Simulation summary

| Compound | Symmetry | System | Theory | Remark | Result | experiment |
|---|---|---|---|---|---|---|
| half-Heusler yttrium platinum antimonide | - | - | LDA | - | atomic volume 22.6 Å^3/atom | volume 23.05 Å³/atom (diffraction) |
| tin tetrachloride (SnCl4) | P2/c | (001)-plane biaxial strain: +1.6% | PBE+D3(BJ) | - | effective mass of electrons 0.80 m_e | - |
| ordered MgSi0.5Ge0.5O3 | R3 | - | PBE | - | effective mass of electrons 0.39 m_e | - |
| Li3Co4O4F3 | I4/mmm | -2% biaxial strain in the (001) plane | PBE | - | magnetic moment 0.78 μ_B/atom | - |
| ordered Ge0.25Si0.75O2 | Immm | (010) in-plane biaxial strain of +3%, no out-of-plane cell relaxation | rigid-ion Morse (force field) | - | lowest zone-center optical phonon frequency (negative if imaginary) -171.8 cm^-1 | - |
| defect chalcopyrite CdAl2Se4 | I-4 | +1.6% biaxial strain in the (001) plane | PBEsol | - | lattice parameter a 5.835 Å; unit-cell edge length c 10.53 Å; calculated density 4.467 g/cm3; mean distance to the closest neighbouring atom 2.442 Å; shortest Se–neighbor distance in the first coordination shell 2.407 Å; largest Se–ligand distance in the first coordination shell 2.652 Å | unstrained CdAl2Se4 (tetragonal, chalcopyrite type, I-4): a = 5.735 Å, density 4.54 g/cm³ (calculated from X-ray cell) |
| Sr2PbTiO6 | P4/mmm | - | HSE06 | - | calculated Eg^dir 2.421 eV | - |
| ordered Ge0.5Sn0.5S0.5Se1.5 | - | nanosheet | HSE06 | doubtful | ionisation energy 6.44 eV | - |